Computed values

MgHgBi in F-43m | SevenNet-0 (machine-learned potential) | polycrystalline longitudinal sound velocity 2.432 km s⁻¹ | transverse sound velocity v_t of the polycrystalline aggregate 0.627 km s⁻¹ | θ_D from elastic constants 69.47 K
rock salt lead monotelluride in Fm-3m | GFN1-xTB (tight binding) | volume per atom 30.2 Å³/atom [measured: volume 33.60 Å³/atom (diffraction)]
Cu7In4Ni in P-3m1 | SCAN (remark: doubtful: it includes the strain energy of another functional's geometry) | formation energy 0.01 eV per atom
CoNi3Si8 in R-3m, +2% uniaxial strain along [100] | GFN1-xTB (tight binding) | volume per atom 14.6 Å³/atom
NiZnSi2O6 in C2/c | PBE+U | volume per atom 11.2 Å³/atom
SbVC2, sheet, +2.4% biaxial strain in its plane | PBE (remark: doubtful) | distance from vanadium to the closest atom in its first coordination shell 1.976 Å | largest V–ligand distance in the first coordination shell 1.977 Å
CuInAsCl in I212121, -1% biaxial strain in the (100) plane | PET-OMat-S (machine-learned potential) | volume per atom 25.5 Å³/atom
CdH2O2, isolated sheet, +2% biaxial strain in its plane | r2SCAN | EA 1.88 eV
ordered W0.5Mo0.5N in P63/mmc, -1.5% biaxial strain in the (0001) plane | PBE | out-of-plane strain normal to (0001) 0.830 %
ordered Mg0.25Cd0.25Zn0.5Te in Cm, -1.5% biaxial strain in the (001) plane | r2SCAN | a-axis length 14.55 Å | unit-cell edge length b 4.377 Å | unit-cell parameter c 7.866 Å | crystal density 5.221 g/cm3 | average distance from each atom to its closest neighbor 2.678 Å | distance from zinc to the closest atom in its first coordination shell 2.636 Å
Na2La2Si3O10 in I4/mmm | PBEsol | softest optical mode frequency at q = 0 (negative if unstable) 85.34 1/cm
C3Si5 in P-43m, +3% biaxial strain in the (001) plane, other dimensions held | Tersoff (force field) | energy relative to the unstrained structure 33.91 meV per atom | avg. in-plane stress (+ = tension) 12.28 GPa
Mo2S8TaW in Pmm2 | PBE+D3(BJ) | largest S–ligand distance in the first coordination shell 2.441 Å
HfO4Sn in Pmn21, at 2 GPa | PBEsol | computed minimum direct band gap 2.128 eV
ScGaAl2N4 in Pm, +1.5% uniaxial strain along [010] | PBEsol | largest Sc–ligand distance in the first coordination shell 2.129 Å | mean ε_trans -0.441 %
delta′-NbN in P63/mmc, -1% biaxial strain in the (0001) plane | PET-OMat-S (machine-learned potential) | energy relative to the unstrained structure 4.619 meV per atom | avg. in-plane stress (+ = tension) -6.892 GPa
ordered Mg0.6Zn0.4S in Immm | PBE+D3(BJ) | volume per atom 16.8 Å³/atom
Cr5Te8 in C2/m, +2% biaxial strain in the (001) plane, other dimensions held | LDA | density of electronic states g(E) within roughly 0.4 eV on either side of the Fermi level 0.477 states/eV per atom | DOS spin polarization near E_F 17.56 % | highest spin magnetic moment among all atomic sites 2.675 μ_B | energy relative to the unstrained structure 7.241 meV per atom | avg. in-plane stress (+ = tension) 2.475 GPa
ordered In0.25Ga0.5Al0.25Te in P3m1 | HSEsol | computed bandgap 0.74 eV
AlZn2Zr in P4/mmm, on the lattice of ZrZn2Ga | PBEsol | incompressibility 116 GPa
ClINi, isolated sheet, +2.4% biaxial strain in its plane | PBE (remark: doubtful) | highest spin magnetic moment among all atomic sites 1.349 μ_B
FeMnNiPt in Pmmm, +1.6% uniaxial strain along [100] | WC | density of electronic states g(E) within roughly 0.2 eV on either side of the Fermi level 1.170 states/eV per atom | DOS spin polarization near E_F -26.31 % | highest spin magnetic moment among all atomic sites 3.236 μ_B
2H-SiC in P63mc, -3% uniaxial strain along [1-100] | PBE | static ε_r 10.5 [measured: unstrained SiC (cubic): static permittivity 9.72 (298 K, from infrared)]
ordered Si0.5Ge2.5N4 in Pm, +0.8% biaxial strain in the (001) plane | PBEsol | volume per atom 12.3 Å³/atom
L12 Pt3Zn | RPBE | density of electronic states g(E) within roughly 0.2 eV on either side of the Fermi level 0.931 states/eV per atom | avg. Fermi velocity v_F 4.190 10⁵ m/s
Ag6Al5O12Sc in P-31m | MACE-MPA-0 (machine-learned potential) | incompressibility 151 GPa
NaSn3 in Pm-3m, +2.4% uniaxial strain along [001] | PBEsol (remark: without LO-TO splitting) | top zone-centre optical mode 173 1/cm
LiBO2 (lithium metaborate) in P3m1 | LDA | volume per atom 7.1 Å³/atom [measured: LiBO2 (P21/c): volume 9.26 Å³/atom (diffraction)]
LuO3Sc in P3m1, +2.4% biaxial strain in the (0001) plane, other dimensions held | PBEsol | softest optical mode frequency at q = 0 (negative if unstable) 141.7 1/cm | mean high-frequency relative permittivity 4.772 | long-wavelength index of refraction (isotropic average) 2.185 | double refraction (n_e − n_o) -0.048
CdCl2 (cadmium dichloride) in R-3m, -1% uniaxial strain along [11-20] | HSE06@PBE | computed minimum direct band gap 4.923 eV [measured: unstrained CdCl2 (R-3m): band gap 6.4 eV (single crystal, near-normal-incidence reflectance)]
ordered Ta0.5Nb0.5NiAl2 in Cm, at 10 GPa | PBEsol | a-axis length 8.724 Å | unit-cell edge length b 3.704 Å | unit-cell parameter c 7.436 Å | crystal density 7.620 g/cm3 | average distance from each atom to its closest neighbor 2.605 Å | distance from tantalum to the closest atom in its first coordination shell 2.627 Å
Fe2ScTa in Fm-3m | SevenNet-l3i5 (machine-learned potential) | polycrystalline longitudinal sound velocity 4.994 km s⁻¹ | transverse sound velocity v_t of the polycrystalline aggregate 2.262 km s⁻¹ | θ_D from elastic constants 310.9 K